DFT results

* L12-ordered Au3Cu, lead atom occupying a gold lattice site (Pb_Au), 1-in-24 replacement: r2SCAN+SOC (remark: doubtful: it includes the strain energy of another functional's geometry) substitutional energy 0.94 eV
* (110)-oriented Al3Mn4Ta surface [P4/mmm], film 6.3 angstroms in thickness: HISS (remark: doubtful) N(E) within ~0.2 eV of EF 0.312 states/eV per atom, spin polarization ratio near the Fermi energy -26.36 %
* (100)-oriented Br5ClCs2Ir surface [I4mm], film 3.7 angstroms in thickness: LDA N(E) within ~0.2 eV of EF 1.044 states/eV per atom, spin polarization ratio near the Fermi energy -63.46 %, largest atomic spin magnetic moment 0.536 Bohr magnetons
* BiSb2ScSe6 [Cm], ultrathin sheet, layer count 1: SG4 CBM effective mass 0.19 m0
* Au3Pd13 [Amm2]: PBEsol cell parameter a 7.810 Å, b lattice parameter 7.830 Å, unit cell dimension c 7.853 Å
* CuLa2Rh4Sn3 [P-4m2], neutral tin-on-rhodium antisite defect (Sn_Rh) (site 3 of 3), calculated in a cell of 30 atoms: HSE06 N(E) within ~0.4 eV of EF 0.407 states/eV per atom
* BaZnSn [P63/mmc], (11-20) surface, 9.3 Å film: HSE06 calculated band gap 0.51 eV
* SrH4N2 [I41/amd]: PET-MAD-S 1.6 (machine-learned potential) mean atomic volume 11.6 Å³ per atom; vs measured: volume 11.58 Å³/atom (diffraction)
* manganese ditelluride (MnTe2) [Cmcm], niobium atom occupying a manganese lattice site (Nb_Mn), 1-in-8 replacement: r2SCAN+rVV10 (remark: doubtful: it includes the strain energy of another functional's geometry) substitutional energy 0.02 eV
* Ba3Hg10In [C2/m], neutral Ba vacancy (18-fold site), 28-atom cell, from the pure elements: PBEsol E_form 2.64 eV
* Ta6NbCo6 [R-3m]: PBEsol cell parameter a 4.901 Å, unit cell dimension c 25.96 Å, theoretical density 14.13 g/cc, average nearest-neighbour interatomic distance 2.528 Å, shortest interatomic distance 2.397 Å
* Mo2S6W, chromium atom occupying a tungsten lattice site (Cr_W) in a sheet, 1-in-4 replacement: TPSS E_vac − E_VBM 5.90 eV
* (010)-oriented Ag3F2Se surface [Immm], film 7.7 angstroms in thickness: TM (remark: doubtful: it includes the strain energy of another functional's geometry) γ_surf 0.47 J m-2
* Pt3Ag2, (0001) film, about 12 Å thick: PBEsol work function φ 5.99 eV
* (010)-oriented GaN6Sc5 surface [C2/m], film 9.4 angstroms in thickness: PBEsol γ_surf 2.70 J m-2
* MgHg3ZnTe5 [R3m], (11-20) surface, 6.8 Å film: WC (remark: doubtful: it includes the strain energy of another functional's geometry) γ_surf 0.29 J m-2